| Crystal | Space group | System | expt. | Functional | Remark | Result |
|---|---|---|---|---|---|---|
| KSnSb | P63mc | - | - | PET-OMAD-S+D3(BJ) (machine-learned potential) | - | energy of formation -0.35 eV/atom |
| trigonal AgCuAl$_{3}$ | P3m1, No. 156 | -2.4% biaxial strain in the (0001) plane | - | PET-OMat-S (machine-learned potential) | - | volume 16.1 Å³/atom |
| tetragonal HfTaC$_{2}$ | P4/mmm, No. 123 | - | - | DFT-PBEsol | doubtful; without LO-TO splitting | top optical phonon 638 cm-1 |
| rhombohedral AgTaAs$_{2}$ | R$\bar{3}$m, No. 166 | - | - | DFT-PBE | - | density of states within about 0.2 eV of the Fermi level 0.366 states/eV per atom; mean Fermi velocity 4.181 10⁵ m/s |
| Pb6MgZnSe8 | P2/m | - | - | MACE-MPA-0 (machine-learned potential) | - | volume 27.4 Å³/atom |
| NiAl7 | C2/m | -1.5% biaxial strain in the (001) plane | - | DFT-r2SCAN | - | volume 14.6 Å³/atom |
| orthorhombic GeSiO$_{4}$ | P2$_{1}$2$_{1}$2, No. 18 | -1.2% biaxial strain in the (100) plane | - | DFT-PBEsol | - | lattice constant a 4.237 Å; lattice constant b 4.589 Å; lattice constant c 5.143 Å; density 5.470 g/cm³; mean distance to the nearest neighbour 1.799 Å; shortest distance from O to its first shell of neighbours 1.771 Å |
| tetragonal PdPb$_{2}$ | I4/mcm, No. 140 | - | band gap = 0 eV (a metal, no gap) | DFT-PBEsol | - | theoretical band gap 0.00 eV |
| orthorhombic Si$_{2}$GeO$_{6}$ | C222, No. 21 | +2% uniaxial strain along [100], other dimensions held | - | PBEsol+D3 | - | theoretical band gap 4.38 eV |
| CoAs2 | Pnnm | - | CoAs2 (P21/c): band gap = 0.35 eV (thermal gap, approximate) | DFT-PBE | - | theoretical band gap 0.00 eV |
| tetragonal yttrium monoaluminate (YAlO$_{3}$) | I4/mcm, No. 140 | - | - | LDA (VWN) | doubtful: it includes the strain energy of another functional's geometry | energy relative to the R-3c structure 17.53 meV/atom |
| CeRuPO | P4/nmm | at 20 GPa | - | r²SCAN+rVV10 | doubtful | volume 14.1 Å³/atom |
| orthorhombic perovskite lanthanum manganese oxide | - | +0.8% biaxial strain in the (001) plane | - | DFT-r2SCAN | - | longest distance from La to its first shell of neighbours 2.790 Å; strain normal to the (001) plane -0.740 % |
| rhombohedral Zr$_{3}$Sn$_{3}$N$_{8}$ | R3, No. 146 | - | - | MACE-MPA-0 (machine-learned potential) | without LO-TO splitting | top optical phonon 613 cm-1 |
| orthorhombic FeSbAs | Pmn2$_{1}$, No. 31 | - | - | DFT-PBE | - | lowest optical phonon at the zone centre (negative if imaginary) 90.80 cm⁻¹ |
| monoclinic Mg$_{2}$ZnO$_{3}$ | C2/m, No. 12 | C2/m order with 50% unlike pairs | - | DFT-r2SCAN | - | lattice constant a 15.51 Å; lattice constant b 2.988 Å; lattice constant c 5.172 Å; density 4.760 g/cm³; mean distance to the nearest neighbour 2.101 Å; β of the conventional cell 109.4 ° |
| monoclinic W$_{3}$CrO$_{12}$ | Cm, No. 8 | at 5 GPa | - | DFT-PBEsol | - | theoretical smallest direct gap 1.168 eV |
| monoclinic Be$_{3}$Zn$_{3}$S$_{4}$Se$_{2}$ | Cm, No. 8 | -0.5% uniaxial strain along [001] | - | PET-OMAD-S (machine-learned potential) | - | energy relative to the unstrained cell 0.155 meV/atom; uniaxial stress, positive in tension -0.571 GPa |
| cubic Sr$_{2}$HfZrO$_{6}$ | Fm$\bar{3}$m, No. 225 | - | - | WC | - | mean electron mass 0.47 m_e |
| LuHfNbAl | Pmm2 | - | - | DFT-PBE | - | volume 21.0 Å³/atom |
| HfZrTiSiO8 | P2 | -2% biaxial strain in the (100) plane | - | DFT (LDA) | - | energy relative to the unstrained cell 6.486 meV/atom; mean in-plane stress, positive in tension -4.499 GPa |
| La2HfCo16 | R3m | - | - | DFT-PBE | - | theoretical gap between filled and empty bands at the mesh's k-points, which can be wider than the band gap (0 if under 0.1 eV) 0.00 eV |
| monoclinic Mg$_{3}$Al$_{2}$N$_{4}$ | C2/c, No. 15 | -1.2% uniaxial strain along [100] | - | r²SCAN0 | - | theoretical band gap 5.29 eV |
| monoclinic Pd$_{2}$MnNiO$_{4}$ | P2/m, No. 10 | on the lattice of Pd2CoNiO4 | - | optB88-vdW | - | density of states within about 0.2 eV of the Fermi level 0.493 states/eV per atom; spin polarisation near the Fermi level -16.10 %; largest spin moment on one atom 2.468 μB |
| CdPdO2 | P4/mmm | - | - | DFT-PBEsol | - | elastic constant C13 82.43 GPa; elastic constant C33 150.8 GPa; elastic constant C44 10.37 GPa; Poisson's ratio (Hill average) 0.402 |
| tetragonal Pb$_{2}$ZrNbO$_{6}$ | P4/mmm, No. 123 | - | - | DFT-PBE | - | density of states within about 0.2 eV of the Fermi level 0.378 states/eV per atom |
| FePtCo6 | P4/mmm | - | - | EAM (force field) | - | volume 11.5 Å³/atom |
| calcio-olivine (C2S) | - | +2% biaxial strain in the (100) plane | - | DFT-PBEsol | - | mean electron mass 0.53 m_e |
| PtZrSSe$_{3}$ | - | 2D slab, -1.5% biaxial strain in its plane | - | DFT-PBEsol | - | mean distance to the nearest neighbour 2.499 Å; height between the outermost atoms 3.363 Å; shortest distance from Zr to its first shell of neighbours 2.484 Å; longest distance from Zr to its first shell of neighbours 2.756 Å |
| CoFe | Cmmm | at 2 GPa | CoFe (Pm-3m) at ambient pressure: ordered moment = 2.9 μB (for Fe, ordered alloy, neutron diffraction and magnetometer) | DFT-PBEsol | - | density of states within about 0.2 eV of the Fermi level 0.919 states/eV per atom; mean Fermi velocity 3.548 10⁵ m/s; spin polarisation near the Fermi level -61.32 %; largest spin moment on one atom 2.510 μB |
| tetragonal Ba-122 | I4/mmm, No. 139 | -0.5% biaxial strain in the (001) plane | - | DFT-PBE | doubtful | density of states within about 0.2 eV of the Fermi level 0.674 states/eV per atom; energy relative to the unstrained cell 0.415 meV/atom; mean in-plane stress, positive in tension -0.603 GPa |
| AlB3N4 | Imm2 | at 4 GPa | - | r²SCAN+D3(BJ) | - | longest distance from Al to its first shell of neighbours 1.680 Å; change in volume -8.764 % |